Simulation summary

1. Br4KLa [P4/mmm]: RS-DDH calculated minimum direct band gap 5.670 eV
2. diindium trioxide [C2/m], under 5 GPa: HSE06 hybrid DFT calculated minimum direct band gap 2.356 eV [measured: In2O3 (bixbyite, Ia-3) at ambient pressure: optical gap = 3.71 eV]
3. Cd5Hg2STe6 [Cm], -2.4% biaxial strain in the (001) plane: GW (G₀W₀@r²SCAN) calculated minimum direct band gap 0.939 eV
4. CdPb2S2Se [Imm2], [001], [100] shear strain component = +0.75%: DD-r²SCANH+SOC calculated minimum direct band gap 1.072 eV
5. GaBN2 [P-6m2]: QSGW calculated minimum direct band gap 4.300 eV
6. Ca5MgSTe5 [Cm]: GW (G₀W₀@r²SCAN) calculated minimum direct band gap 3.618 eV
7. anatase-type zirconium(IV) oxide: WC calculated minimum direct band gap 4.116 eV [measured: ZrO2 (monoclinic, P21/c): smallest direct gap = 5.3 eV (electron energy loss spectroscopy)]
8. Bi7SbSe12 [Pm], on the lattice of Bi7SbS12: HSE12 calculated minimum direct band gap 1.469 eV
9. beta-magnesium molybdate, biaxial ε∥ = -2.25%, (001) plane: PBEsol0 calculated minimum direct band gap 6.027 eV [measured: unstrained MgMoO4 (C2/m): band gap = 4.97 eV (single crystal, optical absorption edge)]
10. lithium metaantimonate [R-3c]: r²SCANh calculated minimum direct band gap 3.776 eV
11. Ag2Cl6LiP [R3], biaxial ε∥ = -1%, (0001) plane: DFT-LDA calculated minimum direct band gap 2.749 eV
12. CdSe2Sn4Te3 [R3m], lattice fixed to that of Pb4CdSe2Te3: HSE06 hybrid DFT calculated minimum direct band gap 0.751 eV